First-principles data

Formula	Space group	System	Theory	Remark	Result	measured
InAlN2 (indium aluminum nitride)	P3m1, No. 156	-1% biaxial strain in the (10-10) plane	DFT (PBEsol)	-	c-axis length 5.394 angstrom; ρ_calc 5.530 g/cm3; avg. NN distance rNN 1.943 angstrom; shortest center-to-vertex distance in the N coordination polyhedron 1.857 angstrom; maximum distance from N to its first-shell neighbors 2.163 angstrom; (10-10) out-of-plane strain 0.793 %	-
silicon dioxide	Cc, No. 9	at 4 GPa	PBE+D3(BJ)	doubtful	mh* (harmonic average over directions) 2.936 m_e	-
In2SeS	P-6m2, No. 187	-	GW (G₀W₀@PBE)	-	calculated band gap 1.10 eV	-
Au-In-Sn compound Au3In2Sn	C2/m, No. 12	-	PET-OMAD-S (machine-learned potential)	-	lowest zone-center optical phonon frequency (negative if imaginary) -27.81 cm^-1	-
BaBeTe2 (barium beryllium telluride)	R-3m, No. 166	-	revPBE	doubtful; without LO-TO splitting	highest Γ-point phonon frequency 452 cm^-1	-
ScBN2	R3m, No. 160	on the lattice of InBN2	PET-MAD-S 1.6 (machine-learned potential)	-	lowest zone-center optical phonon frequency (negative if imaginary) -124.7 cm^-1	-
Pb3C2Ge	P3m1, No. 156	-	DFT (LDA)	doubtful: it includes the strain energy of another functional's geometry	ΔEf 1.25 eV atom⁻¹	-
Al-Cu compound Al2Cu	P-3m1, No. 164	+4.5% biaxial strain in the (11-20) plane	EAM (force field)	doubtful: it relaxed to a cell whose proportions differ from the given one's by over 8%	lowest zone-center optical phonon frequency (negative if imaginary) 73.81 cm^-1	-
In2PAs	P-4m2, No. 115	+4.5% uniaxial strain along [001]	GFN1-xTB (tight binding)	without LO-TO splitting	highest Γ-point phonon frequency 322 cm^-1	-
CuMnSb (copper manganese antimonide)	I-4m2, No. 119	-	DFT (PBEsol)	-	mean atomic volume 17.8 Å³/atom	-
GaInNAs	P3m1, No. 156	+1.6% biaxial strain in the (0001) plane	DFT (PBEsol)	-	(0001) out-of-plane strain -1.289 %	-
TiMg2SiO6	R3, No. 146	+3% uniaxial strain along [0001]	DFT (PBE)	-	lowest zone-center optical phonon frequency (negative if imaginary) 210.3 cm^-1	-
Ge2SSe	Pmmn	-	DFT (PBEsol)	-	mean atomic volume 20.1 Å³/atom	-
cuprous aluminate	Pna2_1, No. 33	+1% biaxial strain in the (010) plane	DFT (PBEsol)	-	lattice parameter a 5.262 angstrom; lattice constant b 6.260 angstrom; c-axis length 5.349 angstrom; ρ_calc 4.619 g/cm3; avg. NN distance rNN 1.823 angstrom; shortest center-to-vertex distance in the Al coordination polyhedron 1.774 angstrom	unstrained CuAlO2 (rhombohedral, R-3m): density 5.104 g/cm³ (X-ray)
Zn2SSe	R3m, No. 160	-	DFT (PBEsol)	-	ρ_calc 4.849 g/cm3; avg. NN distance rNN 2.347 angstrom; lattice parameter a 3.881 angstrom; c-axis length 19.04 angstrom; min. NN distance for Zn 2.314 angstrom	-
BFN	P4/mmm, No. 123	-	LDA (VWN)	not the ground state	calculated band gap 0.00 eV	-
MgCdHg3Te5 (magnesium cadmium mercury telluride)	Imm2, No. 44	-	PET-OMat-S (machine-learned potential)	without LO-TO splitting	highest Γ-point phonon frequency 250 cm^-1	-
wurtzite InSb	P63mc	-	MACE-MPA-0 (machine-learned potential)	-	VRH shear modulus G 17.86 GPa; Young's modulus (Voigt–Reuss–Hill average) 46.58 GPa; single-crystal elastic constant C11 63.93 GPa; single-crystal elastic constant C12 32.97 GPa; single-crystal elastic constant C13 21.78 GPa; single-crystal elastic constant C33 75.07 GPa	InSb (F-43m): shear modulus 22.1 GPa (isotropic average of measured elastic constants); InSb (zincblende, F-43m): Young's modulus 61.9 GPa (isotropic polycrystal average)
Au-Cu-Sn compound Au4Cu5Sn3	P3m1, No. 156	-	DFT (LDA)	doubtful: it includes the strain energy of another functional's geometry	ΔEf 0.04 eV atom⁻¹	-
Fe2CoPd	P4/mmm	-3.6% uniaxial strain along [001], other dimensions held	SevenNet-l3i5 (machine-learned potential)	doubtful: it relaxed to a cell whose proportions differ from the given one's by over 8%	total energy per atom referenced to zero strain 10.07 meV atom⁻¹; σ (uniaxial, tension positive) -6.894 GPa	-
Hg2Fe2Nb2O9 (mercury iron niobium oxide)	P-3c1, No. 165	-	PBE+U	-	magnetic moment per atom 0.00 Bohr magnetons per atom	-
rock-salt zirconium mononitride	Fm-3m, No. 225	-	optB88-vdW	-	mean atomic volume 12.1 Å³/atom	volume 11.99 Å³/atom (diffraction)
SnKAsCl2	P-6m2, No. 187	-	DFT (PBE)	-	DOS within ~0.2 eV of EF 0.892 states/eV per atom	-
Cs2ScTlCl6	Fm-3m	+1.6% biaxial strain in the (001) plane	hybrid DFT (HSE06)	-	calculated band gap 4.67 eV	-
zinc-blende iron mononitride	-	+1.6% uniaxial strain along [110], other dimensions held	PET-OMat-S (machine-learned potential)	-	total energy per atom referenced to zero strain 2.420 meV atom⁻¹; σ (uniaxial, tension positive) 5.260 GPa	-
MoNbSSe3	P3m1, No. 156	-	rev-vdW-DF2	-	ρ_calc 6.186 g/cm3; avg. NN distance rNN 2.532 angstrom; lattice parameter a 3.339 angstrom; c-axis length 12.73 angstrom; average Mo-site bond length (6 nearest neighbors) 2.498 angstrom	-
GaInPAs	R3m, No. 160	-	PET-OMat-S (machine-learned potential)	-	mean atomic volume 25.1 Å³/atom	-
Mg-Ni-Ga compound Mg2Ni3Ga	R-3m, No. 166	+3% uniaxial strain along [1-100]	DFT (PBEsol)	-	mean atomic volume 13.7 Å³/atom	-
GeSi3	Imm2, No. 44	+0.5% biaxial strain in the (010) plane	DFT (PBEsol)	-	maximum distance from Ge to its first-shell neighbors 2.450 angstrom; (010) out-of-plane strain -0.171 %	-
K6ZnTe4 (potassium zinc telluride)	P6_3mc, No. 186	-2% biaxial strain in the (0001) plane	PET-MAD-S 1.6 (machine-learned potential)	-	mean atomic volume 38.2 Å³/atom	-
BaSrMn2O6	P63/mmc	+3% biaxial strain in the (0001) plane	DFT (PBEsol)	not the ground state	magnetic moment per atom 0.60 Bohr magnetons per atom	-
TiSn2C3 (titanium tin carbide)	P3m1, No. 156	-	DFT (PBE)	-	calculated band gap 0.00 eV	-